Computed values

compound	space group	case	functional	remark	result	measured
rhombohedral CsTmS2	R-3m	+2% biaxial (0001) strain at constant perpendicular cell length	LDA (VWN)	-	largest local magnetic moment (spin contribution) 1.618 μ_B	-
trigonal Ti2S3Te	P3m1	-	PBEsol+DMFT	-	maximum dynamically screened moment of a d shell in the paramagnetic state 0.100 μ_B; max. d-shell μ_inst 1.519 μ_B; quasiparticle mass enhancement factor m*/mb 1.065	-
D019 Ni3In	-	-	HSEsol	-	density of states N(E) averaged over approximately EF ± 0.2 eV 0.341 states/eV per atom; degree of spin polarisation around EF -12.49 %; largest local magnetic moment (spin contribution) 0.568 μ_B	-
MgZn3STe3	Amm2	+1% uniaxial strain along [100]	DFT-PBEsol	-	volume 26.9 Å3/atom	-
TiAl2	Cmmm	+2.25% biaxial strain in the (100) plane, other dimensions held	DFT-PBEsol	-	theoretical energy gap 0.00 eV	-
rhombohedral Hg4Se3Te	R3m	-1% biaxial strain parallel to (0001)	DFT-r2SCAN	-	a-axis length 4.405 Å; cell parameter along the c axis 43.97 Å; ρ 7.869 g/cm³; nearest-neighbor distance averaged over all atoms 2.688 Å; minimum distance from Hg to its nearest neighbors 2.653 Å; longest Hg bond length in the first coordination shell 2.832 Å	-
trigonal Ba3Nb2TiO9	P-3m1	at 10 gigapascals	DFT-PBEsol	-	density of states N(E) averaged over approximately EF ± 0.4 eV 0.212 states/eV per atom	-
Pb2HgS2Te	I-4m2	-	PBEsol0	-	theoretical energy gap 1.45 eV	-
SrCa2Ga4	Immm	-	SevenNet-0 (machine-learned potential)	without LO-TO splitting	highest optical phonon frequency at Γ 168 cm^-1	-
hexagonal Hf4AlC2As	P-6m2	-	DFT-r2SCAN	-	optical reflectance for 589 nm light 45.92 %; n(589 nm) 2.990; optical constant k at λ = 589 nm 2.489; n(193 nm) 1.929; optical constant k at λ = 193 nm 1.875	-
orthorhombic CH3SiNO	Pnma	+2% biaxial (001) strain at constant perpendicular cell length	HSE06+D3	-	nearest-neighbor distance averaged over all atoms 1.349 Å; minimum distance from N to its nearest neighbors 1.192 Å; longest N bond length in the first coordination shell 1.192 Å	-
cubic K3AlF6 (tripotassium hexafluoroaluminate)	Fm-3m	starting from the Immm structure	DFT-PBEsol	-	heat of formation -3.18 eV/atom	K3AlF6 (I41/a): formation enthalpy -3.45 eV/atom (298 K, thermochemical tables)
monoclinic Al5Ga3N6Sb2	Cm	-	DFT-r2SCAN	-	mean N-site bond distance (CN = 4) 2.009 Å	-
tetragonal InGa2	I4/mmm	+2% biaxial strain parallel to (001)	DFT-PBEsol	doubtful: the k-mesh, or the interpolation on it, may be too coarse	E_strain 4.295 meV per atom; average in-plane normal stress (+ tensile, − compressive) 1.376 GPa	-
monoclinic Co2MnNi6	C2/m	-	DFT-r2SCAN	-	net spin moment 1.27 μ_B/atom	-
cubic sodium tetraselenoantimonate	I-43m	-	DFT-PBEsol	doubtful	ε∞ (isotropic average) 6.578; mean long-wavelength refractive index 2.565	-